According to HISS, the (110) L21 ScCu2Ga surface (slab thickness = 4.3 Å) has a DOS near E_F (about ±0.2 eV) of 0.299 states/eV per atom.
According to DFT-r2SCAN, Ir1 Pt1 Zn1 Zr1 in I-4m2 has an a of 4.141 angstrom and a lattice parameter c of 7.428 angstrom.
According to DFT-HSE06, Ge1 Pb2 Si1 Sr2 in Pmn21 (remark: doubtful: it includes the strain energy of another functional's geometry) has an excess enthalpy over a mechanical mixture of Pnma SrPbSi and Pnma SrPbGe of 0.449 meV per atom.
At the SG4 level, P substituting for Ge (site 3 of 6) in SnGe5 in P-4m2 (1 in 20) shows a DOS near E_F (about ±0.4 eV) of 0.169 states/eV per atom.
According to DFT-r2SCAN, Al1 Mg1 Pd2 in P4/mmm has a B_0 of 138 GPa.
According to DFT-PBEsol, the (10-10) In1 Rh1 U1 surface in P-62m (slab thickness = 6.2 Å) has an E_vac − E_F of 3.21 eV.
At the DFT-r2SCAN level, the (10-11) hexagonal MgB2 surface (slab thickness = 12.7 Å) shows a DOS near E_F (about ±0.2 eV) of 0.222 states/eV per atom.
According to DFT-HSE06, V_Si^{0} in C4 Ge1 Si4 Sn1 in I-4 (40-atom host supercell) has a calculated largest E_g near the Fermi energy of 1.175 eV and a calculated energy separation between the highest filled and lowest empty states of 1.175 eV.
According to G0W0+BSE, H1 Na1 S1 in Pmc21 has an optical transition energy (median) of 8.190 eV.
Measurements on GeO2 (P42/mnm) find a band gap of 4.68 eV (rutile, 10 K, optical absorption). At the GAM level, rutile GeO2 in P42/mnm shows a calculated largest E_g near the Fermi energy of 1.286 eV and a calculated energy separation between the highest filled and lowest empty states of 1.286 eV.
At the DFT (LDA) level, the (100) C2 Mg1 surface in P42/mnm (slab thickness = 3.9 Å) shows an E_vac − E_CBM of 3.48 eV.
At the optB88-vdW level, Na_Tl^{0} in Cl6 Li1 Na2 Tl1 in R3 (40-atom host supercell) shows a total magnetic moment per cell of 1.998 μB and a largest local spin magnetic moment μ_spin of 0.381 μB.